Simulation summary

With GGA-PBE, we obtain for LaMn2C [P6222] a net spin moment of 1.22 Bohr magnetons per atom.
Calculations on cubic CoZrSb [F-43m] (cell parameters taken from ZrCoBi) with GGA-PBE yield a net spin moment of 0.00 Bohr magnetons per atom.
Calculations on trigonal VWS2Se2 [P3m1] with vdW-DF-cx yield a net spin moment of 0.13 Bohr magnetons per atom.
Calculations on orthorhombic VTiO4 [Imm2] with GGA-PBE yield a net spin moment of 0.17 Bohr magnetons per atom.
With r²SCAN, we obtain for Pr2TiAlO6 [R-3] (-0.5% uniaxial strain along [0001]) a net spin moment of 0.50 Bohr magnetons per atom.
With revPBE, we obtain for PdCo5 [P-6m2] a net spin moment of 1.46 Bohr magnetons per atom.
With GGA-PBE, we obtain for tetragonal VBiO3 [P4mm] (cell parameters taken from BiNiO3) a net spin moment of 0.38 Bohr magnetons per atom.
With PBE+SOC, we obtain for rock-salt manganese sulfide (cell parameters taken from CdS) a net spin moment of 2.46 Bohr magnetons per atom.
Calculations on hexagonal AgCo [P-6m2] (-1% biaxial strain parallel to (11-20)) with GGA-PBEsol yield a net spin moment of 0.84 Bohr magnetons per atom.
When Co5La (P6/mmm) is measured, the saturation moment per atom is 1.41 μB (4.2 K, magnetization). Calculations on CaCu5-type Co5La with GGA-PBEsol yield a net spin moment of 1.11 Bohr magnetons per atom.
Calculations on tetragonal GaRu2EuAs [I4mm] (+0.75% biaxial strain parallel to (001)) with GGA-PBE yield a net spin moment of 1.37 Bohr magnetons per atom.
With DFT-LDA, we obtain for hexagonal CuCo [P-6m2] (+1.6% biaxial strain parallel to (10-10)) a net spin moment of 0.79 Bohr magnetons per atom.
With TASK, we obtain for CrBr2 [P-1] a net spin moment of 0.00 Bohr magnetons per atom.
With DFT-LDA, we obtain for TiVS4 [P-3m1] (-2.4% biaxial strain in the (0001) plane) a net spin moment of 0.00 Bohr magnetons per atom.
Calculations on rhombohedral CuNi2Co2 [R-3m] with GGA-PBEsol yield a net spin moment of 0.88 Bohr magnetons per atom.
Calculations on cubic Pt8Ni3Co [Pm-3m] with GGA-PBE yield a net spin moment of 0.70 Bohr magnetons per atom.